Simulation summary

Q: What does PBEsol give for trigonal NbZr₂N₃ (space group P3̄m1)?
A: The density is 7.749 g/cm³, the mean distance to the nearest neighbour is 2.237 Å, the lattice constant a is 3.182 Å, the lattice constant c is 7.757 Å and the mean distance from the Zr site to its 6 nearest neighbours is 2.261 Å.

Task: estimate the MACE-MPA-0 (machine-learned potential) result for trigonal NiCoAl (space group P3m1).
Answer: elastic constant C11 297.7 GPa, elastic constant C12 144.5 GPa, elastic constant C13 76.89 GPa, elastic constant C33 300.9 GPa and elastic constant C44 49.54 GPa

Task: estimate the MACE-MPA-0 (machine-learned potential) result for orthorhombic MoWVSi₆ (space group Fmm2).
Answer: formation energy -0.44 eV per atom

Q: What does SevenNet-0 (machine-learned potential) give for hexagonal PbMgLi₂ (space group P6₃/mmc) ((101̄0)-plane biaxial strain: +1.2%)?
A: The energy relative to the unstrained cell is 0.896 meV/atom and the mean in-plane stress, positive in tension is 0.537 GPa.

Q: What does TPSS give for L12 MgAg3 (space group Pm-3m)?
A: The volume is 17.5 Å³ per atom.
Experiment gives it a volume of 17.34 Å³/atom (diffraction).

Task: estimate the PBE result for VSi2 (space group Cmcm).
Answer: density 4.505 g/cm³, mean distance to the nearest neighbour 2.463 Å, lattice constant a 3.404 Å, lattice constant b 13.07 Å, lattice constant c 3.550 Å and mean distance from the V site to its 10 nearest neighbours 2.590 Å
In the lab, VSi2 (hexagonal, P6222) shows a density of 4.7 g/cm³.

Q: What does PBEsol give for Cu5NiSn2 (space group Amm2) (-1% biaxial strain in the (010) plane) (remark: doubtful)?
A: The energy relative to the unstrained cell is 1.231 meV/atom.

Task: estimate the PET-OMat-S (machine-learned potential) result for Co2CrGa (space group Fm-3m).
Answer: shear modulus (Hill average) 81.29 GPa, Young's modulus (Hill average) 214.9 GPa, elastic constant C11 255.8 GPa, elastic constant C12 173.2 GPa, elastic constant C44 127.6 GPa and Poisson's ratio (Hill average) 0.322

Q: What does PET-OMat-S (machine-learned potential) give for CuAu-ordered GaInP₂ (space group P4̄m2) (uniaxial strain ε = +0.75% along [110])?
A: The volume is 23.6 Å³ per atom.

Task: estimate the PET-OMat-S (machine-learned potential) result for rhombohedral AlGaSc₂N₄ (space group R3m) (remark: without LO-TO splitting).
Answer: highest zone-center phonon frequency 696 cm⁻¹

Q: What does LDA give for RuWMo2 (space group Fm-3m) (on the lattice of NbWMo2)?
A: The density of states within about 0.2 eV of the Fermi level is 1.439 states/eV per atom and the mean Fermi velocity is 3.311 10⁵ m/s.

Q: What does PET-OMat-S (machine-learned potential) give for tetragonal TlS (space group I4/mcm) (at 4 GPa)?
A: The volume is 24.4 Å³ per atom.
In the lab, TlS (I4/mcm) at ambient pressure shows a volume of 25.76 Å³/atom (diffraction).

Task: estimate the SevenNet-l3i5 (machine-learned potential) result for orthorhombic Ni₂Co₃Si₁₀ (space group Immm) (-3% biaxial (100) strain at constant perpendicular cell length).
Answer: energy relative to the unstrained cell 31.54 meV/atom and mean in-plane stress, positive in tension -14.27 GPa

Q: What does SevenNet-l3i5+D3(BJ) (machine-learned potential) give for rock-salt SrSe?
A: The longitudinal speed of sound in a polycrystal is 4.082 km/s, the transverse speed of sound in a polycrystal is 2.218 km/s and the elastic Debye temperature is 237.0 K.

Task: estimate the PET-OMAD-S (machine-learned potential) result for tetragonal HfSrSb₂S₂ (space group P4mm).
Answer: lowest optical phonon at the zone centre (negative if imaginary) -91.58 cm⁻¹

Q: What does WC give for orthorhombic TaHfSi (space group Amm2)?
A: The density of states within about 0.2 eV of the Fermi level is 0.709 states/eV per atom.

Task: estimate the LDA result for tetragonal InScN₂ (space group I4₁/amd).
Answer: hole mass (harmonic mean over directions) 0.532 m_e

Task: estimate the MACE-MPA-0 (machine-learned potential) result for tetragonal TiNbN₂ (space group P4/mmm) (in the unit cell of HfTiN₂).
Answer: shear modulus (Hill average) 91.13 GPa, Young's modulus (Hill average) 240.5 GPa, elastic constant C11 338.0 GPa, elastic constant C12 217.3 GPa, elastic constant C13 110.7 GPa and elastic constant C33 446.1 GPa

Q: What does PBE give for a sheet of MoTe2?
A: The ionization potential is 4.83 eV.

Q: What does mBJ give for monoclinic ZnCd₂Te₃ (space group Cm)?
A: The mean electron effective mass is 0.15 electron masses.

Task: estimate the PET-OMAD-S (machine-learned potential) result for tetragonal In₂SbAs (space group P4̄m2).
Answer: volume 31.4 Å³ per atom

Task: estimate the PBE result for orthorhombic Re₂YSiC (space group Cmcm) (+2% biaxial (001) strain at constant perpendicular cell length).
Answer: mean distance to the nearest neighbour 2.231 Å, shortest distance from Re to its first shell of neighbours 1.965 Å and longest distance from Re to its first shell of neighbours 1.965 Å

Q: What does PBE+D3(BJ) give for orthorhombic Hg₂Mg₂OF₆ (space group Pmmn)?
A: The theoretical smallest direct gap is 2.016 eV.

Task: estimate the revPBE result for CsCl-type FeV ((001)-plane biaxial strain: -1.5%).
Answer: volume 12.2 Å³ per atom
In experiments on unstrained FeV (Pm-3m), the volume is 12.32 Å³/atom (diffraction).

Q: What does PBEsol give for tetragonal Y₂MgGe₂ (space group P4/mbm) ((100)-plane biaxial strain: -3%)?
A: The volume is 20.9 Å³ per atom.

Task: estimate the PBE result for orthorhombic SnGe₃O₈ (space group Cmmm) (uniaxial strain ε = -1.5% along [001]).
Answer: hole mass (harmonic mean over directions) 1.430 m_e, energy relative to the unstrained cell 2.721 meV/atom and uniaxial stress, positive in tension -5.496 GPa

Task: estimate the PBE+U result for trigonal Mn₂TiCa₃O₉ (space group P3̄m1).
Answer: volume 11.5 Å³ per atom

Q: What does MS2 give for hexagonal NbCrS₄ (space group P6̄m2) (remark: doubtful)?
A: The density of states within about 0.2 eV of the Fermi level is 0.487 states/eV per atom.

Q: What does CHGNet 0.3.0+D3(BJ) (machine-learned potential) give for tetragonal GeO₂ (space group I4₁/amd)?
A: The volume is 10.6 Å³ per atom.
Experimentally, GeO2 (P42/mnm) has a volume of 9.26 Å³/atom (diffraction).

Task: estimate the vdW-DF-cx result for rhombohedral Al₂Sc₃N₅ (space group R3̄m) ((0001)-plane biaxial strain: -1.2%).
Answer: theoretical band gap 0.44 eV

Task: estimate the PBEsol result for beta-Si₃N₄ (space group P6₃/m) (uniaxial strain ε = -1.2% along [11̄00]).
Answer: lattice constant a 7.569 Å, lattice constant c 2.916 Å, density 3.194 g/cm³, mean distance to the nearest neighbour 1.733 Å, shortest distance from Si to its first shell of neighbours 1.727 Å and longest distance from Si to its first shell of neighbours 1.741 Å
In experiments on unstrained Si3N4 (hexagonal, P63/m), a = 7.608, c = 2.911 Å (298 K, hexagonal form with the shorter c axis). In experiments on unstrained Si3N4 (β, P63/m), the density is 3.192 g/cm³ (observed density).

Task: estimate the r2SCAN result for Y5Pb3 (space group P63/mcm).
Answer: density of states within about 0.4 eV of the Fermi level 0.573 states/eV per atom